| crystal | symmetry | system | theory | result | expt. |
|---|---|---|---|---|---|
| ordered Hf₀.₆Ti₀.₄C | #71 | neutral C vacancy (site 3 of 3), 30-atom supercell | r2SCAN+SOC | mean density of states in a window of roughly ±0.4 eV centred on EF 0.167 states/eV per atom | - |
| Nb2 Se8 Ta1 W1 | #25 | neutral W-on-Ta antisite, 48-atom supercell | vdW-DF3-opt2 | mean density of states in a window of roughly ±0.4 eV centred on EF 0.539 states/eV per atom | - |
| Fe3 Pt1 | #166 | - | DFT (PBEsol) | mean density of states in a window of roughly ±0.4 eV centred on EF 0.782 states/eV per atom; DOS spin polarization near EF -43.64 %; highest spin moment of any atom 2.771 μB | Fe3 Pt1 (Pm-3m): ordered moment = 2.7 μB (for Fe) |
| ScCo4Al8 | Immm | Pb substituting for Al (next to 5 Al, 4 Co and 1 Sc), 1 in 16 | DFT (LDA) | mean density of states in a window of roughly ±0.4 eV centred on EF 0.709 states/eV per atom | - |